Calculations on GaIn5N6 (P31m, no. 157) with PBEsol yield a volume of 14.7 Å³ per atom. With PBEsol, we obtain for BiAgF4 (Cmmm, no. 65) a volume of 17.9 Å³ per atom. With PET-OMAD-S (machine-learned potential), we obtain for Ti8CN3 (C222, no. 21) (at 4 GPa) a volume of 12.2 Å³ per atom. With MACE-MPA-0 (machine-learned potential), we obtain for Sn8CoLu4 (Pmm2, no. 25) (+0.5% biaxial strain in the (001) plane) a volume of 24.3 Å³ per atom. Calculations on Sr8Cs2Si3S5 (Fmm2, no. 42) with r2SCAN yield a volume of 33.2 Å³ per atom. With rigid-ion Morse (force field), we obtain for zinc tin trioxide (R32, no. 155) (-2% biaxial strain in the (0001) plane) a volume of 10.9 Å³ per atom. Calculations on Mo3SnS8 (P-6m2) (+1% biaxial strain in the (0001) plane) with rev-vdW-DF2 yield a volume of 19.2 Å³ per atom. With PBE, we obtain for Ti2N (R-3m) a volume of 12.6 Å³ per atom. When Ti2N (I41/amd) is measured, the volume is 12.58 Å³/atom (diffraction). Calculations on Ga10Co2HfSr (Pmmm, no. 47) with PBE yield a volume of 17.6 Å³ per atom. Calculations on PtCo (Pm-3m, no. 221) with PBEsol yield a volume of 13.1 Å³ per atom. Experiment gives PtCo (P4/mmm) a volume of 13.34 Å³/atom (diffraction). Calculations on CaMg2Sb2 (P-3m1) with PBE yield a volume of 28.9 Å³ per atom. In experiments on CaMg2Sb2 (P-3m1), the volume is 28.51 Å³/atom (diffraction). Calculations on Sn5C3 (P-43m, no. 215) with PBE yield a volume of 21.4 Å³ per atom. Calculations on alpha-elemental tin (Fd-3m, no. 227) with LDA yield a volume of 33.9 Å³ per atom. Experiment gives Sn (Fd-3m) a volume of 34.19 Å³/atom (diffraction). With PBEsol, we obtain for iridium(IV) oxide (P42/mnm, no. 136) (-3% uniaxial strain along [001]) a volume of 10.4 Å³ per atom. In experiments on unstrained IrO2 (P42/mnm), the volume is 10.68 Å³/atom (diffraction). Calculations on platinum disulphide (P-3m1, no. 164) with LDA yield a volume of 16.6 Å³ per atom. Experiment gives PtS2 (P-3m1) a volume of 18.26 Å³/atom (diffraction). Calculations on fluorite-type CoSi2 (Fm-3m) (-1.6% biaxial strain in the (001) plane) with vdW-DF2 yield a volume of 13.6 Å³ per atom. Experiment gives unstrained CoSi2 (Fm-3m) a volume of 12.87 Å³/atom (diffraction).